First-principles data

rVV10 run on ZrTe2 (R-3m) finished: volume per atom = 32.4 A^3/atom
PET-MAD-S 1.6 (machine-learned potential) run on Hf5Pt3 (P-4m2), +1% uniaxial strain along [001] finished: E(ε) − E(0) = 1.221 meV atom⁻¹, uniaxial stress (+ tensile, − compressive) = 2.133 GPa
PBEsol run on AuAlS2 (I-42d) finished: calculated lowest direct bandgap = 0.730 eV
HSE06 run on MgTa2O6 (Imm2) finished: volume per atom = 12.0 A^3/atom [measured: MgTa2O6 (P42/mnm): volume = 11.38 Å³/atom (diffraction)]
LDA (VWN) run on Ca4GaSb (#123) finished: calculated E_gap = 0.00 eV
HSE06 run on OsPdAs (#216) finished: B_0 = 225 GPa
PET-MAD-S 1.6 (machine-learned potential) run on TiRh5 (#65), under 15 GPa finished: minimum optical phonon frequency ω_min at the Γ point (imaginary modes negative) = 151.7 cm-1
rMS-RPBEl run on Sr2Zn3Ge (R-3m) finished: density of states within about 0.2 eV of the Fermi energy = 0.495 states/eV per atom